First-principles data

ZrGeO4 [F222] was studied in HSE06@PBE, where its theoretical band gap equals 4.7 eV. Within PET-OMat-S+D3(BJ) (machine-learned potential), neutral gallium on the indium site (Ga_In) in rhombohedral InGaS3 [R32] (pure-element reservoirs, 30-atom supercell) is found to have a defect formation energy of 0.1 eV. Within revPBE, a (010) slab of monoclinic BiSb3SeTe5 [Cm] (8.5 Å thick film) is found to have an electron affinity of 3.9 eV. Within rev-vdW-DF2, a sheet of alpha-GeSe [Pnma] (1 layer) is found to have a theoretical smallest direct gap of 1.148 eV. In experiments on GeSe (Pnma), the smallest direct gap is 1.52 eV (nanostructure, 4 layers, diffuse reflectance). A neutral tungsten vacancy defect (Vac_W) (site 3 of 3) in monoclinic W3Mo2N5 [Cm] (supercell of 30 atoms) was studied in r2SCAN meta-GGA, where its mean outward shift of the defect site's first shell of neighbours equals 0.072 Å and its largest shift of a host atom equals 0.144 Å. Within DFT (PBEsol), trigonal BaSr2Hg3 [P-3m1] is found to have a density of states within about 0.4 eV of the Fermi level of 0.673 states/eV per atom, a Drude plasma energy (mean over directions) of 4.257 eV, a Drude plasma energy (in the basal plane) of 4.210 eV, a Drude plasma energy (along c) of 4.350 eV, a resistivity times mean free path, ρλ (mean over directions) of 17.11 10⁻¹⁶ Ω m² and a resistivity times mean free path, ρλ (in the basal plane) of 17.61 10⁻¹⁶ Ω m². Within SCAN, a (11-20) slab of rhombohedral ScAlN2 [R-3m] (9.2 Å thick film) is found to have an electron affinity of 2.6 eV. Within DFT-LDA, monoclinic Ge4S2TeSe [Pm] is found to have an energy of formation of -0.2 eV/atom.